Simulation summary

Calculations on MgS [No. 59] with PET-OMAD-S (machine-learned potential) (remark: without LO-TO splitting) yield a highest zone-center phonon of 416 cm⁻¹. Experiment gives MgS (Fm-3m) a highest zone-centre phonon of 240 cm⁻¹ (infrared spectroscopy).
With PET-MAD-S 1.6+D3(BJ) (machine-learned potential), we obtain for CsK2InCl6 [No. 146] a lowest optical phonon at the zone centre (negative if imaginary) of 36.26 cm⁻¹.
Calculations on CeIr [No. 194] with PET-OMat-S (machine-learned potential) yield an elastic constant C44 of 28.45 GPa, a Poisson's ratio (Hill average) of 0.380, a longitudinal speed of sound in a polycrystal of 3.576 km/s, a transverse speed of sound in a polycrystal of 1.574 km/s and an elastic Debye temperature of 185.1 K.
With mTASK, we obtain for Sc2InAlN4 [P2/m] (+1.2% uniaxial strain along [100]) a calculated band gap of 2.37 eV.